Computed values

cadmium thiogallate (CdGa2S4), structure from r2SCAN relaxation / DD-r2SCANH with spin-orbit coupling / calculated least direct gap 3.85 eV [lab value: smallest direct gap 3.25 eV (thiogallate, 300 K, forbidden transition, optical)]
Li2In2SiSe6 (Cc), based on the r²SCAN-rVV10 crystal structure / G₀W₀@r2SCAN / calculated least direct gap 3.01 eV [lab value: band gap 2.54 eV (powder)]
Ba2YInSe5 (Cmc21), based on the r²SCAN-rVV10 crystal structure / mBJ / calculated least direct gap 1.92 eV [lab value: band gap 2.31 eV (powder, diffuse reflectance)]
Rb3Sb2Br9 (P-3m1), based on the r²SCAN-rVV10 crystal structure / HSE06 / calculated least direct gap 2.33 eV [lab value: optical gap 2.48 eV]